Simulation summary

crystal, space group, theory, remark, magnetic moment [μB/atom], measured
pyrochlore Lu2O7V2, -, r2SCANh, -, 0.18, "net moment = 0.176 μB/atom (at 5 K, by magnetisation measurements, on a polycrystal)"
CuO28Ti4V7, "P1, No. 1", r²SCAN, the magnetic order is undecided, 0.10, -
Ca15MnSb16Sr8, "Cm, No. 8", HSEsol, -, 0.12, -
Mg4NaP3, "P4/mmm, No. 123", r2SCAN+rVV10, -, 0.00, -